PBEsol gives AsO2 in C2/c a mean atomic volume of 10.5 Å³ per atom. As measured, AsO2 (Pnma) has a volume of 13.63 Å³/atom (diffraction).
LDA predicts that InAlP2 in P3m1 (+3% biaxial strain in the (0001) plane) has a mean atomic volume of 23.2 Å³ per atom.
PBEsol predicts that Cu2YGaS4 in I-4 (remark: without LO-TO splitting) has a highest Γ-point phonon frequency of 343 cm⁻¹.
r2SCAN gives LaPd2Au4 in I4/mmm (in the SrPd2Au4 lattice) a basal-plane ρe-ph at room temperature of 11.12 micro-ohm cm, a ρc (phonon-limited, 300 K) of 32.84 micro-ohm cm, an electron-phonon coupling strength λ of 0.239 and an electron mean free path λ (300 K) of 13.29 nm.
PBEsol gives SrRhGe3 in I4mm (under 10 GPa pressure) a lowest zone-centre optic mode frequency (negative when imaginary) of 109.7 cm⁻¹.
r2SCAN+SOC gives Ti3Ir in Fm-3m (remark: doubtful: the cells may be in different spin or electronic states, so their differences needn't come from the stated change) a density of states within about 0.2 eV of the Fermi energy of 1.488 states/eV per atom.
r2SCAN+rVV10 gives NbMo2CrO6 in R3 (in the VMo2CrO6 lattice) (remark: doubtful) a density of states within about 0.2 eV of the Fermi energy of 0.209 states/eV per atom, a near-EF spin polarization of -71.02 % and a largest local spin magnetic moment μ_spin of 2.057 μB.
BEEF-vdW gives Ag4IrCu in I422 a ρλ along the c-axis of 19.98 10⁻¹⁶ Ω m².